monoclinic GaAlO3 (C2/m) by r2SCAN+rVV10 => calculated smallest direct band-gap energy Eg,dir 4.08 eV; vs experiment: GaAlO3 (alloy, R-3c): band gap 6.45 eV (film, XPS energy-loss onset)
Sr2HfGeO6 (I4/m) by DFT-HSE06 => calculated smallest direct band-gap energy Eg,dir 6.45 eV
Rb3ScAs2 (Ibam) by DFT-HSE06 => calculated smallest direct band-gap energy Eg,dir 1.27 eV
lithium zinc vanadate (R3) by DFT-HSE06 => calculated smallest direct band-gap energy Eg,dir 5.08 eV
Na2B3N3S (P321) by DFT-HSE06 => calculated smallest direct band-gap energy Eg,dir 3.17 eV
Cs9Sb2I3 (P-3m1) by DFT-HSE06 => calculated smallest direct band-gap energy Eg,dir 0.33 eV
CuAlGeSe4 (I-4) by DFT-HSE06 => calculated smallest direct band-gap energy Eg,dir 2.18 eV
sodium orthoborate (P2_1/c) by DFT-HSE06 => calculated smallest direct band-gap energy Eg,dir 5.31 eV
InAlTeO6 (P312) by DFT-r2SCAN => calculated smallest direct band-gap energy Eg,dir 2.90 eV
HfSnO4 (Pmn21) by DFT-HSE06 => calculated smallest direct band-gap energy Eg,dir 4.18 eV
cubic zirconium oxysulfide by DFT-HSE06 => calculated smallest direct band-gap energy Eg,dir 4.24 eV
B3 beryllium selenide by DFT-HSE06 => calculated smallest direct band-gap energy Eg,dir 5.44 eV; vs experiment: smallest direct gap 5.5 eV (zincblende, direct gap at zone centre)
LiMoO2 (C2/m) by r2SCAN+U => calculated smallest direct band-gap energy Eg,dir 3.00 eV
LiCrSi2O6 pyroxene (C2/c) by r2SCAN+U => calculated smallest direct band-gap energy Eg,dir 3.71 eV
GaAsO4 (P21/c) by DFT-r2SCAN => calculated smallest direct band-gap energy Eg,dir 1.91 eV
AgAlP2S6 (C2) by DFT-HSE06 => calculated smallest direct band-gap energy Eg,dir 3.09 eV
SrZnO2 (Pnma) by DFT-HSE06 => calculated smallest direct band-gap energy Eg,dir 3.90 eV; vs experiment: SrZnO2 (Pnma): band gap 3.95 eV (nanostructure, optical absorption edge)
BeGa2O4 (I-42d) by DFT-HSE06 => calculated smallest direct band-gap energy Eg,dir 4.76 eV
Li3BiS4 (P6_3/mmc) by DFT-HSE06 => calculated smallest direct band-gap energy Eg,dir 1.94 eV
magnesium orthotellurate (R-3) by DFT-HSE06 => calculated smallest direct band-gap energy Eg,dir 5.34 eV
BaPoO3 (P2_1/m) by DFT-HSE06 => calculated smallest direct band-gap energy Eg,dir 2.38 eV
CdP2H6Br2 (Cmcm) by r2SCAN+D4 => calculated smallest direct band-gap energy Eg,dir 3.56 eV
CaMg2S3 (P-3m1) by DFT-HSE06 => calculated smallest direct band-gap energy Eg,dir 4.53 eV
RbSrBr3 (Pnma) by r2SCAN+rVV10 => calculated smallest direct band-gap energy Eg,dir 5.23 eV
calcium zirconium sulfide (R-3) by DFT-r2SCAN => calculated smallest direct band-gap energy Eg,dir 2.49 eV
AcCuS2 (P2_1/c) by DFT-HSE06 => calculated smallest direct band-gap energy Eg,dir 2.24 eV
aluminum monoxycarbide (P-4m2) by HSE06+D3 => calculated smallest direct band-gap energy Eg,dir 2.38 eV, calculated density 3.16 g/cc; vs experiment: Al2CO (wurtzite, P63mc): density 3.09 g/cm³ (X-ray density)
defect chalcopyrite HgGa2Se4 (I-4) by DFT-HSE06 => calculated smallest direct band-gap energy Eg,dir 1.77 eV; vs experiment: smallest direct gap 1.95 eV (thiogallate, 300 K, optical)
Cs3Sc2I9 (P6_3/mmc) by DFT-HSE06 => calculated smallest direct band-gap energy Eg,dir 2.99 eV
AgIO4 (I41/a) by DFT-HSE06 => calculated smallest direct band-gap energy Eg,dir 1.79 eV
GdBrCl2 (Cm) by r2SCAN+rVV10 => calculated smallest direct band-gap energy Eg,dir 3.80 eV
MgBe2N2 (P-3m1) by HSE06+D3 => calculated smallest direct band-gap energy Eg,dir 7.08 eV, calculated density 3.23 g/cc, energy above the convex hull of competing phases -134 meV per atom